Simulation summary

Cu₇Sn (No. 225)
functional: GFN1-xTB (tight binding)
speed of sound (longitudinal, polycrystalline): 4.141 km s⁻¹
transverse wave speed c_T in a polycrystalline solid: 1.973 km s⁻¹
Debye temperature (elastic): 274.1 K

Cu₂HfTi₃ (No. 99)
functional: GGA-PBEsol
ρ(300 K): 35.2 μΩ-cm

Cd₃Se₃TeZn (No. 8), external pressure of 3 GPa
functional: r²SCAN0
theoretical direct band gap: 2.389 eV

Mn₃S₂Te₂Zn (No. 6), [001]–[010] shear strain: +3.6%
functional: revPBE0
largest local spin magnetic moment μ_spin: 4.512 μ_B

BiLiS₂ (No. 166), +1.5% (0001) biaxial strain
functional: r²SCAN
unit-cell parameter a: 4.017 Å
cell parameter along the c axis: 18.73 Å
volumetric mass density: 5.330 g cm⁻³
average nearest-neighbor distance: 2.776 Å
smallest first-neighbour distance of sulfur: 2.756 Å
longest S–X distance (X = first-shell neighbor): 2.837 Å

Ba₂Hg (No. 139)
functional: rev-vdW-DF2
cell volume per atom: 45.0 Å^3/atom
lab value: volume = 44.66 Å³/atom (diffraction)

Ag₂AuHf (No. 139)
functional: MS-B86bl
formation energy: -0.20 eV/atom

CaPbHf2O6 (Imm2)
functional: MVS
CBM effective mass: 0.52 m_e

HfZr2 (P6/mmm), -1% biaxial strain in the (0001) plane
functional: GGA-PBEsol
average DOS within approximately ±0.2 eV of the Fermi level: 0.741 states/eV per atom
average electron speed at the Fermi level: 4.014 10⁵ m/s
strain energy: 3.305 meV/atom
direction-averaged in-plane stress σ_ip (positive for tension): -2.506 GPa

GaSF (R3m), at 4 GPa
functional: CHGNet 0.3.0+D3(BJ) (machine-learned potential)
cell volume per atom: 17.6 Å^3/atom

O₆Sc₂SnZn (No. 146)
functional: TASK
CBM effective mass: 0.54 m_e

cubic perovskite BaFeO₃, +1.2% (111) biaxial strain
functional: HISS
average DOS within approximately ±0.2 eV of the Fermi level: 0.089 states/eV per atom
spin polarization around the Fermi energy: 100 %
largest local spin magnetic moment μ_spin: 3.879 μ_B
strain energy: 4.023 meV/atom
direction-averaged in-plane stress σ_ip (positive for tension): 4.314 GPa

MgNiP (No. 129)
functional: OFR2
average DOS within approximately ±0.2 eV of the Fermi level: 0.519 states/eV per atom

CuMoTi (No. 129)
functional: GGA-PBEsol
lowest zone-centre optic mode frequency (negative when imaginary): 119.0 cm^-1
ab-plane electron-phonon resistivity at 300 K: 10.76 μΩ-cm
phonon resistivity ρ_ph parallel to c at T = 300 K: 18.54 μΩ-cm
EPC constant λ: 0.255
electron mean free path at 300 K: 9.950 nm

Nb5Fe (P4/mmm), +1.6% biaxial strain in the (001) plane
functional: MACE-MPA-0 (machine-learned potential)
remark: without LO-TO splitting
ω_max(Γ): 223 cm^-1

Hg3Se2Te (Imm2)
functional: PET-MAD-S 1.6 (machine-learned potential)
bulk modulus K: 43 GPa

PdAuZn (I4mm)
functional: GGA-PBEsol
remark: without LO-TO splitting
ω_max(Γ): 203 cm^-1

Co₃NiTe₈ (No. 148)
functional: OFR2
remark: doubtful: it includes the strain energy of another functional's geometry
formation energy: -0.21 eV/atom

AuGeP (No. 156)
functional: HSE
Debye temperature (elastic): 204.5 K

Cl₄ORh₄S₃ (No. 156)
functional: GGA-PBEsol
theoretical energy gap: 0.76 eV

Ag₂Cu₃ (No. 12)
functional: GGA-PBEsol
unit-cell parameter a: 4.692 Å
cell parameter along the b axis: 2.716 Å
cell parameter along the c axis: 10.83 Å
volumetric mass density: 9.877 g cm⁻³
average nearest-neighbor distance: 2.572 Å
average nearest-neighbor distance around Ag (CN = 12): 2.759 Å

AsBiCaSrZn (No. 36)
functional: PET-OMat-S (machine-learned potential)
bulk modulus K: 38 GPa

AuInPd₂Sn (No. 156)
functional: r²SCAN-L
cell volume per atom: 19.9 Å^3/atom

MgRh5 (R32)
functional: HSE
cell volume per atom: 13.8 Å^3/atom

TiGeO4 (I-4m2)
functional: GGA-PBEsol
bulk modulus K: 193 GPa

PtSbSr (No. 194)
functional: BEEF-vdW
formation energy: -0.93 eV/atom

magnesium oxide (No. 166)
functional: LAK
theoretical direct band gap: 5.220 eV
lab value: MgO (Fm-3m): band gap = 7.77 eV

TiWZn₄ (No. 123)
functional: MACE-MPA-0 (machine-learned potential)
remark: doubtful: it relaxed to a cell whose proportions differ from the given one's by over 8%
cell volume per atom: 14.5 Å^3/atom

delafossite silver indium oxide, +1% [112̄0] uniaxial strain
functional: GGA-PBEsol
lowest zone-centre optic mode frequency (negative when imaginary): 83.20 cm^-1

3R-CuLaO₂, uniaxial strain ∥ [112̄0]: +3%, transverse dimensions constant
functional: mBJ
theoretical energy gap: 2.70 eV

AgLa₂ (No. 123)
functional: MACE-MPA-0 (machine-learned potential)
modulus of rigidity (Hill average): 17.96 GPa
Young's modulus E in the Hill approximation: 46.52 GPa
elastic stiffness c11: 57.66 GPa
elastic stiffness c12: 27.07 GPa
elastic stiffness c13: 29.69 GPa
elastic stiffness c33: 51.98 GPa

CaGa₃ (No. 221)
functional: HSE
remark: without LO-TO splitting
ω_max(Γ): 228 cm^-1